[r2SCAN] orthorhombic MgSnSiO5 (Amm2, No. 38), uniaxial strain ε = +2.4% along [001]: largest Si–ligand distance in the first coordination shell = 1.948 angstrom, strain averaged over the two transverse directions = -0.882 %
[PBE] ordered InSe0.5S0.5, two-dimensional (2D) nanosheet: average electron effective mass = 0.21 m_0
[MACE-MPA-0 (machine-learned potential)] orthorhombic ordered PdGe0.5Si0.5 (Pmc21, No. 26): formation energy per atom = -0.49 eV per atom
[r2SCAN] Ni2AgSn (Fm-3m), +2.4% biaxial strain in the (111) plane: mean atomic volume = 14.8 Å3/atom
[SevenNet-l3i5 (machine-learned potential)] gray tin (tin): Hill shear modulus = 5.97 GPa, polycrystalline Young's modulus (Hill) = 16.66 GPa, single-crystal elastic constant C11 = 34.68 GPa, single-crystal elastic constant C12 = 22.81 GPa, single-crystal elastic constant C44 = 5.99 GPa, polycrystalline Poisson's ratio ν (Hill average) = 0.396; vs experimental value: C11 = 69 GPa (gray tin, 300 K), C12 = 29.3 GPa (gray tin, 300 K), C44 = 36.2 GPa (gray tin); Sn (beta (white tin), I41/amd): Poisson's ratio = 0.33; Sn (tetragonal, I41/amd): shear modulus = 20.38 GPa (polycrystal); Sn (β (tetragonal), I41/amd): Young's modulus = 44 GPa
[PBE] B2 nickel monoaluminide, +1.6% biaxial strain parallel to (110): mean atomic volume = 12.4 Å3/atom; vs experimental value: unstrained NiAl (Pm-3m): volume = 11.96 Å³/atom (diffraction)
[PBEsol] wurtzite zinc sulfide (P63mc, No. 186): Hill shear modulus = 34.01 GPa, polycrystalline Young's modulus (Hill) = 89.19 GPa, single-crystal elastic constant C11 = 126.5 GPa, single-crystal elastic constant C12 = 59.94 GPa, single-crystal elastic constant C13 = 46.41 GPa; vs experimental value: shear modulus = 33.3 GPa (single crystal), Young's modulus = 87.3 GPa (single crystal), C11 = 124 GPa (single crystal, ultrasonic), C12 = 59 GPa (single crystal, ultrasonic), C13 = 50.9 GPa
[PBE] Ta5WC6 (Cmmm): electronic density of states near the Fermi level (within about 0.4 eV) = 0.349 states/eV per atom
[vdW-DF-cx] MgI2, sheet, -1.6% uniaxial strain in its plane, at right angles to a shortest lattice vector (remark: without LO-TO splitting): top zone-centre optical mode = 309 cm⁻¹
[PBEsol] monoclinic Al2SiO5 (C2/c, No. 15): B_0 = 240 GPa; vs experimental value: Al2SiO5 (Pnma): bulk modulus = 171 GPa (single crystal, single-crystal X-ray diffraction to 5.29 GPa)
[PBEsol] rhombohedral ScIn2GaO6 (R3, No. 146), -3% biaxial strain parallel to (10-10): calculated lowest direct band-gap energy E_dir = 2.599 eV
[PET-OMAD-S (machine-learned potential)] CsCl-type cesium auride, P = 2 GPa: mean atomic volume = 32.4 Å3/atom; vs experimental value: CsAu (Pm-3m) at ambient pressure: volume = 38.71 Å³/atom (diffraction)
[PET-MAD-S 1.6+D3(BJ) (machine-learned potential)] monoclinic NaSbBr2Cl2 (Pm, No. 6), (100) biaxial strain, ε_∥ = +3%, ε_⊥ = 0: strain energy = 6.575 meV/atom, average in-plane stress (tensile positive) = 1.113 GPa
[Stillinger-Weber (force field)] tetragonal ordered Cd0.5Zn0.5S (P-4m2, No. 115): mean atomic volume = 22.2 Å3/atom
[PBE] Pt3PdSi4 (Pm), +1.2% biaxial strain in the (100) plane: electronic density of states near the Fermi level (within about 0.2 eV) = 0.237 states/eV per atom, strain energy = 3.930 meV/atom, average in-plane stress (tensile positive) = 3.175 GPa
[PET-OMat-S+D3(BJ) (machine-learned potential)] monoclinic AuGaCl4 (C2/m, No. 12), P = 2 GPa: mean atomic volume = 22.4 Å3/atom
[PET-OMAD-S (machine-learned potential)] orthorhombic VCoSi (Pnma, No. 62), +0.5% biaxial strain parallel to (001): strain energy = 0.689 meV/atom, average in-plane stress (tensile positive) = 1.885 GPa
[PBEsol] Ti2N2O (Cmc21), +1.5% biaxial strain in the (010) plane, other dimensions held: strain energy = 6.059 meV/atom, average in-plane stress (tensile positive) = 4.199 GPa
[rigid-ion Morse (force field)] tetragonal zirconium germanate (ZrGeO4) (P4/nbm, No. 125) (remark: without LO-TO splitting): top zone-centre optical mode = 942 cm⁻¹; vs experimental value: ZrGeO4 (I41/a): highest zone-centre phonon = 802 cm⁻¹ (powder, Raman spectroscopy)
[PET-OMat-S (machine-learned potential)] orthorhombic HfTiV2O8 (Cmm2, No. 35): mean atomic volume = 11.0 Å3/atom
[PBE+U] FeNi2O3 (P-3m1) (remark: not the ground state): net magnetization = 1.33 μ_B/atom
[PBE] Cd2SnGeO6 (R3), +2.4% biaxial strain in the (0001) plane, other dimensions held: ⟨d_NN⟩ = 2.051 angstrom, shortest center-to-vertex distance in the Sn coordination polyhedron = 2.114 angstrom, largest Sn–ligand distance in the first coordination shell = 2.152 angstrom
[vdW-DF-cx] In2AlAs3 (P-3m1): mean atomic volume = 22.0 Å3/atom
[PBEsol] Ir3Co5 (Fmm2), -3.6% biaxial strain in the (100) plane, other dimensions held: ⟨d_NN⟩ = 2.438 angstrom, shortest center-to-vertex distance in the Ir coordination polyhedron = 2.423 angstrom, largest Ir–ligand distance in the first coordination shell = 2.600 angstrom